Simulation summary

triclinic Al$_4$Se$_4$BrClI$_2$ (P1), on the lattice of Al4Te4BrClI2 by PBEsol+D3 → calculated E$_{gap}$ 1.6 eV
orthorhombic Ga$_2$In$_2$Zn$_4$SrBa (Amm2) by HISS → calculated E$_{gap}$ 0.0 eV
tetragonal Ti$_3$Si$_2$ (P4/mbm) by HSE06 → calculated E$_{gap}$ 0.0 eV
MnHfO3 (R-3) by r2SCAN → calculated E$_{gap}$ 3.2 eV
orthorhombic In$_4$GaP$_2$As$_3$ (Imm2), +1% biaxial strain in the (001) plane by HSE06 → calculated E$_{gap}$ 0.8 eV
tetragonal RbCsGeBr$_4$ (I4mm), +2% biaxial strain in the (110) plane by evGW0@r²SCAN → calculated E$_{gap}$ 2.5 eV
rhombohedral VLa$_2$MgO$_6$ (R$\bar{3}$) by r2SCAN → calculated E$_{gap}$ 0.6 eV
trigonal HfTlCsF$_6$ (P312) by B3PW91 → calculated E$_{gap}$ 6.9 eV
SrS4 (C2/c) by HSE06 → calculated E$_{gap}$ 0.0 eV
CuAu-ordered AlGaN$_2$, at 10 GPa by PBE0 → calculated E$_{gap}$ 5.3 eV
GaMoO4F (P4/nmm), at 8 GPa by HSE12s → calculated E$_{gap}$ 5.0 eV
orthorhombic AlGa$_3$Sb$_4$ (Amm2), -1.2% uniaxial strain along [001] by HSEsol → calculated E$_{gap}$ 1.0 eV
hexagonal zinc germanium dinitride (P6$_3$/mmc) by HSE06 (remark: doubtful) → calculated E$_{gap}$ 0.4 eV [observed: ZnGeN2 (Pna21): band gap = 3.2 eV (powder, diffuse reflectance at room temperature)]
tetragonal LaPbO$_2$Br (I4mm) by PBEsol → calculated E$_{gap}$ 2.8 eV
monoclinic Li$_3$K$_2$I$_5$ (C2/m), +5.4% shear strain between [001] and [010] by r2SCAN → calculated E$_{gap}$ 4.6 eV
Cr3PtN (Pm-3m) by HSE06 (remark: not the ground state; doubtful) → calculated E$_{gap}$ 0.0 eV
MoPt2-type Pt$_2$W, at 8 GPa by AM05 → calculated E$_{gap}$ 0.0 eV
monoclinic Cd$_3$S$_2$Se (C2) by HISS+SOC → calculated E$_{gap}$ 1.7 eV
monoclinic Se$_2$S (C2) by DD-RSH-CAM → calculated E$_{gap}$ 2.8 eV
trigonal Ga$_2$Cu$_2$HfMg (P$\bar{3}$m1) by HSE06 → calculated E$_{gap}$ 0.0 eV
tetragonal Fe$_2$Pb$_2$OS$_2$F$_2$ (I4/mmm), on the lattice of Ba2Fe2OS2F2 by HSE06 (remark: doubtful) → calculated E$_{gap}$ 1.9 eV
monoclinic Sb$_6$S$_3$Se$_2$Te$_4$ (Cm), at 1.5 GPa by HSE06+D3(BJ) → calculated E$_{gap}$ 0.3 eV
cubic RhPdFeGe (F$\bar{4}$3m) by HISS → calculated E$_{gap}$ 0.0 eV
monoclinic BiSb$_3$O$_2$Se$_4$ (Cm) by r²SCAN0+SOC → calculated E$_{gap}$ 1.5 eV
rhombohedral AlB$_3$Sb$_4$ (R3m) by r2SCAN → calculated E$_{gap}$ 0.0 eV
Al4P3Sb (Amm2), -1.2% uniaxial strain along [100] by LAK → calculated E$_{gap}$ 0.8 eV
tetragonal Cu$_2$PtMg (P4/mmm) by HISS → calculated E$_{gap}$ 0.0 eV
orthorhombic B$_3$P$_2$Sb (Imm2), +3.6% uniaxial strain along [100] by DD-RSH-CAM → calculated E$_{gap}$ 1.1 eV
orthorhombic HfCu$_2$BaS$_4$ (I222), +2.4% uniaxial strain along [100], other dimensions held by DD-RSH-CAM → calculated E$_{gap}$ 3.1 eV
M'-yttrium orthotantalate, +2% biaxial strain in the (100) plane, other dimensions held by HSE06 → calculated E$_{gap}$ 5.7 eV [observed: YTaO4 (P2/c): optical gap = 5.1 eV (at an unstated temperature, from absorption and luminescence, on a powder)]
orthorhombic silicon ditelluride (Ibam), at 6 GPa by HSE06+D3(BJ) → calculated E$_{gap}$ 0.0 eV
tetragonal Cs$_2$Sr$_2$PBi (P4mm), -1.5% biaxial strain in the (100) plane by HSE12 → calculated E$_{gap}$ 1.8 eV